DFT results

Calculations on NaNbO₃ (sodium niobate) (Amm2) with AM05 yield an average volume per atom of 12.4 Å³ per atom. Experimentally, NaNbO3 (Pbcm) has a volume of 11.88 Å³/atom (diffraction).

With DFT (LDA), we obtain for Sn₂NbS₆ (P-3m1) (P = 6 GPa) an average volume per atom of 18.5 Å³ per atom.

With MACE-MPA-0 (machine-learned potential), we obtain for HfSiO₄ (hafnium silicate) (Ima2) an average volume per atom of 25.5 Å³ per atom. In experiments on HfSiO4 (I41/amd), the volume is 10.73 Å³/atom (diffraction).

With PET-OMat-S (machine-learned potential), we obtain for SnPb₃Te₄ (Cmmm) an average volume per atom of 34.9 Å³ per atom.

With DFT (PBE), we obtain for InAlSc₆N₈ (P2/m) an average volume per atom of 11.4 Å³ per atom.

Calculations on MgSnO₂ (P4/nmm) with rev-vdW-DF2 yield an average volume per atom of 17.4 Å³ per atom.

With SevenNet-0 (machine-learned potential), we obtain for VScGe₄ (F222) an average volume per atom of 16.5 Å³ per atom.

With GFN1-xTB (tight binding), we obtain for WS₂ (tungsten disulfide) (P6₃/mmc) (biaxially strained by +2.4% in the (0001) plane) an average volume per atom of 17.8 Å³ per atom. When unstrained WS2 (P63/mmc) is measured, the volume is 17.68 Å³/atom (diffraction).

Calculations on V₃Ta₂CN₄ (I4/mmm) with PET-MAD-S 1.6 (machine-learned potential) yield an average volume per atom of 9.6 Å³ per atom.

Calculations on TaHfGe₂ (P4/mmm) with MACE-MPA-0 (machine-learned potential) yield an average volume per atom of 18.7 Å³ per atom.

With rigid-ion Morse (force field), we obtain for SnTiBa₂O₆ (P4mm) (+1.5% [110] uniaxial strain) (remark: doubtful) an average volume per atom of 13.5 Å³ per atom.

Calculations on W₄SSe₇ (P3m1) with GFN1-xTB (tight binding) yield an average volume per atom of 18.6 Å³ per atom.

Calculations on HfTa2WC4 (R3m) with DFT (LDA) yield an average volume per atom of 10.8 Å³ per atom.

Calculations on Sc₂BeP₂S (P-6m2) with PET-MAD-S 1.6+D3(BJ) (machine-learned potential) yield an average volume per atom of 21.0 Å³ per atom.

With vdW-DF2, we obtain for CdI2-type magnesium iodide (biaxially strained by -1.2% in the (0001) plane) an average volume per atom of 35.8 Å³ per atom. As measured, unstrained MgI2 (P-3m1) has a volume of 34.18 Å³/atom (150 K, diffraction).

Calculations on Th₂N₂Te (I4/mmm) with SevenNet-0+D3(BJ) (machine-learned potential) yield an average volume per atom of 21.5 Å³ per atom. In the lab, it shows a volume of 21.81 Å³/atom (diffraction).

Calculations on rutile MgF2 (P42/mnm) (-1.5% uniaxial strain along [100]) with WC yield an average volume per atom of 11.1 Å³ per atom. As measured, unstrained MgF2 (P42/mnm) has a volume of 10.73 Å³/atom (diffraction).

With DFT (PBE), we obtain for InTlAsBr (Fmmm) (biaxially strained by +1.5% in the (001) plane) an average volume per atom of 31.8 Å³ per atom.

Calculations on Ta₃Se₈ (R-3) with DFT (PBE) yield an average volume per atom of 24.6 Å³ per atom.

Calculations on AlGaIn₂Sc₄N₈ (Cm) (+4.5% [010] uniaxial strain) with DFT (PBEsol) yield an average volume per atom of 11.3 Å³ per atom.

With MACE-MPA-0 (machine-learned potential), we obtain for CrMn3Te4 (C2/m) an average volume per atom of 23.6 Å³ per atom.

With DFT (PBE), we obtain for Zn₄MnS₅ (P3m1) (biaxially strained by -1.6% in the (11-20) plane) an average volume per atom of 20.3 Å³ per atom.

With DFT (r2SCAN), we obtain for CsCl-type nitinol an average volume per atom of 13.4 Å³ per atom. In the lab, TiNi (P21/m) shows a volume of 13.70 Å³/atom (diffraction).

With PBE+U, we obtain for AgV₂Ba₂O₆ (I4/mmm) an average volume per atom of 16.6 Å³ per atom.

Calculations on As₄O₃S₃ (C2) with PBE+D3 yield an average volume per atom of 21.2 Å³ per atom.

With DFT (PBEsol), we obtain for hexagonal close-packed lithium an average volume per atom of 20.4 Å³ per atom. In the lab, Li (P63/mmc) shows a volume of 21.34 Å³/atom (78 K, diffraction).

Calculations on Sn₂ScKO₆ (Pmm2) with DFT (PBE) yield an average volume per atom of 14.1 Å³ per atom.

Calculations on 4H-silicon carbide (biaxially strained by +1% in the (11-20) plane) with DFT (PBE) yield an average volume per atom of 10.7 Å³ per atom. Experimentally, unstrained SiC (R3m) has a volume of 10.33 Å³/atom (diffraction).

Calculations on AlScGaInO₆ (Cm) with DFT (PBE) yield an average volume per atom of 11.8 Å³ per atom.

With DFT (PBEsol), we obtain for TaLaO₂S₂ (R-3m) an average volume per atom of 15.6 Å³ per atom.

With MACE-MPA-0+D3(BJ) (machine-learned potential), we obtain for Al₂YLaO₆ (P-3m1) an average volume per atom of 12.6 Å³ per atom.

With DFT (PBEsol), we obtain for Sn₂CaBaO₆ (I-42m) an average volume per atom of 13.4 Å³ per atom.